Computed values

Compound; Symmetry; System; Functional; Remark; Result; observed
VCa2N3; C2/c, #15; -; r²SCAN+D3(BJ)-ATM; -; "mean clamped-ion dielectric constant 6.359; polarization-averaged long-wavelength refractive index 2.522"; -
LaBiAl2O6; P42/mcm; -; PBEsol+D3; -; effective mass of electrons 0.45 m_e; -
CrC; Fm-3m; -; LDA; -; electronic DOS in a window of about ±0.4 eV centered on the Fermi energy 1.006 states/eV per atom; -
rhombohedral BaTiO3; R3m; at 15 GPa; rigid-ion Morse (force field); -; V/N 11.9 A^3/atom; BaTiO3 (R3m) at ambient pressure: volume 12.83 Å³/atom (diffraction)
ReMoW2S8; P-6m2, #187; +4.5% shear strain between [1-100] and [0001]; PBE+D3(BJ); -; net spin moment 0.03 μB per atom; -
ordered InSb0.5As0.5; P3m1, #156; -; PET-OMat-S (machine-learned potential); -; lowest q = 0 optical phonon frequency ν_opt (minus sign if imaginary) 33.34 cm⁻¹; -
InAl2Ga3N6; P31m, #157; -; PBEsol; -; formation energy from the elements -0.82 eV per atom; -
MoWSe2Te2; P-6m2, #187; +1.5% biaxial strain in the (0001) plane; PBE+D3(BJ); doubtful; hole effective mass m_h* harmonically averaged over directions 0.868 m_e; -
CsCl-type CuZr; -; -; PBE; doubtful; net spin moment 0.22 μB per atom; -
Cr2Mo3B; P4132, #213; -; PBE; -; lattice parameter a 6.816 Å; -
Bi2Sn2Au3; Cm, #8; at 9 GPa; PBE; -; calculated energy gap 0.00 eV; -
TaWCSi; R3m, #160; -; r²SCAN+rVV10; doubtful: it includes the strain energy of another functional's geometry; formation energy from the elements -0.11 eV per atom; -
AlScBN3; P3m1, #156; -; rev-vdW-DF2; -; formation energy from the elements -0.94 eV per atom; -
Cs2FBr; R-3m; on the lattice of Cs2FCl; PET-MAD-S 1.6 (machine-learned potential); without LO-TO splitting; maximum zone-center phonon frequency (no LO-TO splitting) 166 cm⁻¹; -
wurtzite InSb; -; +3.6% uniaxial strain along [11-20]; PET-OMat-S (machine-learned potential); -; "ΔE vs. the undeformed cell 6.864 meV/atom; uniaxial tensile stress (negative in compression) 1.672 GPa"; -
Ti2ZrSr3O9; P-3m1, #164; +3% uniaxial strain along [0001]; rigid-ion Morse (force field); -; V/N 13.0 A^3/atom; -